Calculated properties

Task: estimate the HSE06 result for Si substituting for Ge in Sc4Ir7Ge6 (Im-3m) (1 in 12).
Answer: DOS within ~0.4 eV of EF 0.303 states/eV per atom

Q: What does HSE12s give for a neutral Se-site vacancy (site 3 of 7) in SSe7TaW3 (#8) (simulation box of 24 atoms)?
A: The DOS within ~0.4 eV of EF is 0.078 states/eV per atom.

Q: What does r2SCAN give for a neutral Sb vacancy in Pd3Sb2S2 (I213) (28-atom cell)?
A: The DOS within ~0.4 eV of EF is 0.288 states/eV per atom.

Task: estimate the HSE06 result for Mg2ScTi3S8 (R-3m).
Answer: DOS within ~0.4 eV of EF 0.386 states/eV per atom

When AlFe (Pm-3m) is measured, the ordered moment is 0 μB (for Fe).
Task: estimate the mBEEF result for AlFe (#221).
Answer: DOS within ~0.4 eV of EF 1.039 states/eV per atom, degree of spin polarisation around EF -72.40 % and largest on-site spin moment 0.665 Bohr magnetons

Q: What does r2SCAN give for a Bi-for-Sb substitution in AuSb (#62) (1-in-16 replacement)?
A: The DOS within ~0.4 eV of EF is 0.347 states/eV per atom.

Task: estimate the HSE12 result for ordered W0.875Mo0.125 (#229).
Answer: DOS within ~0.4 eV of EF 0.292 states/eV per atom

Q: What does r2SCAN give for a Nb-for-Ti substitution in Ge2PTi3Zr3 (#189) (1-in-9 replacement)?
A: The DOS within ~0.4 eV of EF is 0.447 states/eV per atom.

Task: estimate the HSE06 result for a Zn-for-Al substitution (site 2 of 5) in AgAl7La2 (#115) (1-in-28 replacement).
Answer: DOS within ~0.4 eV of EF 0.250 states/eV per atom

Q: What does HSE06 give for Ni7PdPt8 (#12) (two solute atoms far from each other) (remark: doubtful: the run may have ended in a false, metastable or unconverged electronic or spin state)?
A: The DOS within ~0.4 eV of EF is 0.326 states/eV per atom, the degree of spin polarisation around EF is -21.97 %, the net μ_spin per cell is 23.28 Bohr magnetons and the largest on-site spin moment is 1.417 Bohr magnetons.

Q: What does r2SCAN give for a neutral O interstitial defect in Au13Pt2 (#2) (simulation box of 30 atoms)?
A: The DOS within ~0.4 eV of EF is 0.323 states/eV per atom.

Task: estimate the r2SCAN result for a neutral C-site vacancy (site 1 of 6) in C6Nb3Si2W (#156) (simulation box of 36 atoms).
Answer: DOS within ~0.4 eV of EF 0.438 states/eV per atom